{"compound": "CaCo2B2N", "space_group": "I4/mmm", "method": "r2SCAN", "mean atomic volume [Å³ per atom]": 10.3}
{"compound": "lithium dysprosium tetraphosphate", "space_group": "C2/c", "method": "r2SCAN", "mean atomic volume [Å³ per atom]": 12.2, "observed": "volume 12.28 Å³/atom (295 K, diffraction)"}
{"compound": "GdCrPoO6", "space_group": "P-31c", "method": "r2SCAN", "mean atomic volume [Å³ per atom]": 13.2}
{"compound": "Sr3CaPd2", "space_group": "C2/m", "method": "r2SCAN+rVV10", "mean atomic volume [Å³ per atom]": 34.9}
{"compound": "C12H22Au2Cl6F4P2", "space_group": "C2/m", "method": "r2SCAN+rVV10", "mean atomic volume [Å³ per atom]": 12.1, "observed": "volume 12.70 Å³/atom (178 K, diffraction)"}
{"compound": "BaPd4BiAs2", "space_group": "P4/mmm", "method": "r2SCAN", "mean atomic volume [Å³ per atom]": 22.3}
{"compound": "Ca5Au2N4", "space_group": "P4/ncc", "method": "r2SCAN", "mean atomic volume [Å³ per atom]": 18.8}
{"compound": "Na4IrO5", "space_group": "P-1", "method": "r2SCAN", "mean atomic volume [Å³ per atom]": 11.8}